crystal	symmetry	system	theory	remark	result	measured
alpha-CaF2	-	at p = 4 GPa	PET-OMAD-S (machine-learned potential)	-	volume 12.7 Å³ per atom	CaF2 (Fm-3m) at ambient pressure: volume 13.58 Å³/atom (diffraction)
TiPtSn	F-43m	on the lattice of TiPtGe	LDA	-	calculated band gap 0.92 eV	-
intermetallic TaW3	Pm-3m, cubic	-	PET-OMAD-S (machine-learned potential)	-	volume 16.5 Å³ per atom	-
cubic Li3Bi	Fm-3m	-	GGA-PBEsol	-	highest zone-centre vibration of the computed cell 320.9 cm⁻¹	-
B2 RuAl	Pm-3m	-0.75% biaxial strain in the (111) plane	GGA-PBEsol	-	calculated band gap 0.00 eV	unstrained RuAl (Pm-3m): band gap 0 eV (metallic, no gap)
scandium aluminum nitride (ScAlN2)	P3m1, trigonal	+0.8% (0001) biaxial strain	GGA-PBEsol	-	transverse speed of sound in a polycrystal 4.171 km/s; elastic Debye temperature 604.1 K	-
cesium sodium sulfide (CsNaS)	P4/nmm, tetragonal	at p = 1.5 GPa	PET-MAD-S 1.6 (machine-learned potential)	-	volume 28.2 Å³ per atom	CsNaS (P4/nmm) at ambient pressure: volume 30.43 Å³/atom (diffraction)
Ta	Im-3m, cubic	-	r²SCAN	-	density of states within about 0.2 eV of the Fermi level 1.264 states/eV per atom; mean Fermi velocity 6.125 10⁵ m/s	-
cobalt hafnium silicide (Co2HfSi2)	I4/mmm, tetragonal	-	LDA	-	volume 12.6 Å³ per atom	-
beryllium zinc sulfide (BeZnS2)	P-4m2, tetragonal	-2.4% [001] uniaxial strain	LDA (VWN)	-	calculated smallest direct gap 2.948 eV	-
intermetallic YHg	Pm-3m, cubic	-	GGA-PBEsol	-	density 9.759 g/cm³; mean distance to the nearest neighbour 3.175 Å; lattice constant a 3.666 Å; mean distance from the Hg site to its 8 nearest neighbours 3.175 Å	a = 3.68 Å (diffraction)
B2 ReTi	-	-	PET-OMAD-S (machine-learned potential)	-	bulk modulus 221 GPa	-
Cd2SSe	P-4m2, tetragonal	+2% [001] uniaxial strain	GW (G₀W₀@PBE)	-	calculated smallest direct gap 1.502 eV	-
potassium lanthanum sulfide (KLaS2)	R-3m, rhombohedral	at p = 4.5 GPa	TPSS	-	electron effective mass 0.57 electron masses	-
intermetallic Ba3Zn2Cd	P-3m1, trigonal	-	PET-OMAD-S (machine-learned potential)	-	bulk modulus 23 GPa	-
gallium scandium aluminum nitride (GaScAl2N4)	R-3m, rhombohedral	-	PET-MAD-S 1.6 (machine-learned potential)	-	volume 9.2 Å³ per atom	-
BaSi	Cmcm	-	PBE+D3	-	density of states within about 0.2 eV of the Fermi level 0.338 states/eV per atom; mean Fermi velocity 3.316 10⁵ m/s	-
rubidium yttrium sulfide (RbYS2)	R-3m, rhombohedral	-	PET-OMAD-S (machine-learned potential)	-	volume 26.4 Å³ per atom	volume 26.95 Å³/atom (302 K, diffraction)
zinc-blende InP	F-43m	-	PBEsol+SOC	-	calculated smallest direct gap 0.543 eV	band gap 1.34 eV (zincblende, 300 K, direct)
antifluorite Na2S	Fm-3m	at 4 GPa	GGA-PBE	doubtful	hole mass (harmonic mean over directions) 0.989 m_e	-
rock-salt ITl	-	-	PET-OMAD-S (machine-learned potential)	-	volume 40.6 Å³ per atom	ITl (Pm-3m): volume 36.99 Å³/atom (diffraction)
rock-salt FNa	Fm-3m, cubic	-	HSE06@PBE	-	calculated band gap 8.51 eV	band gap 11.5 eV (approximate)
magnesium tin phosphide (MgSnP)	P4/nmm, tetragonal	-	MACE-MPA-0 (machine-learned potential)	-	bulk modulus 57 GPa	-
α-Ti	-	+1.6% (0001) biaxial strain, out-of-plane dimension fixed	AM05	-	resistivity times mean free path, ρλ (in the basal plane) 12.13 10⁻¹⁶ Ω m²; resistivity times mean free path, ρλ (along c) 10.40 10⁻¹⁶ Ω m²; energy relative to the unstrained cell 6.819 meV/atom; mean in-plane stress, positive in tension 4.074 GPa	-
SiSn	P-6m2	-	GGA-PBEsol	-	bulk modulus 61 GPa	-
CaNiF3	Pm-3m	-	GGA-PBEsol	-	density 3.917 g/cm³; mean distance to the nearest neighbour 2.188 Å; lattice constant a 4.042 Å; mean distance from the F site to its 2 nearest neighbours 2.021 Å	-
Al2GaNSb2	Cm, monoclinic	-	PET-MAD-S 1.6 (machine-learned potential)	-	formation energy -0.28 eV per atom	-
CNNaS	R3m, rhombohedral	-	PET-OMAD-S (machine-learned potential)	-	lowest optical phonon at the zone centre (negative if imaginary) 69.83 cm⁻¹	-
alpha-Mg3Sb2	-	at p = 1 GPa	PET-MAD-S 1.6 (machine-learned potential)	-	mean lattice thermal conductivity at 300 K 1.717 W/(m K); lattice thermal conductivity across the c axis at 300 K 1.623 W/(m K); lattice thermal conductivity along the c axis at 300 K 1.905 W/(m K); mean lattice thermal conductivity at 300 K with a single isotope of each element 1.732 W/(m K)	Mg3Sb2 (P-3m1): thermal conductivity 1.4 W/(m K) (300 K, lattice part, p-type, approximate); Mg3Sb2 (P-3m1) at ambient pressure: thermal conductivity 1.55 W/(m K) (single crystal, in the basal plane, steady state below 300 K), thermal conductivity 1.4 W/(m K) (300 K)
K	Im-3m	at 6 GPa	GGA-PBE	-	bulk modulus 22 GPa	K (Im-3m) at ambient pressure: bulk modulus 3.2 GPa (300 K)
intermetallic Pt3Au	Pm-3m, cubic	-	GGA-PBEsol	-	bulk modulus 258 GPa	-
calcium nickel silicide (CaNi2Si2)	I4/mmm, tetragonal	-	GGA-PBEsol	-	density of states within about 0.2 eV of the Fermi level 0.579 states/eV per atom; shear modulus (Hill average) 58.21 GPa; Young's modulus (Hill average) 149.5 GPa; elastic constant C11 200.4 GPa; elastic constant C12 52.44 GPa; elastic constant C13 86.98 GPa	-